Calculated properties

At the DFT (PBEsol) level, K₆Yb₃P₅S₂₀ [C2/c] shows a volume of 27.8 Å³/atom.
According to r²SCANh, tin niobate [C2/c] has a volume of 12.9 Å³/atom. When it is measured, the volume is 12.87 Å³/atom (diffraction).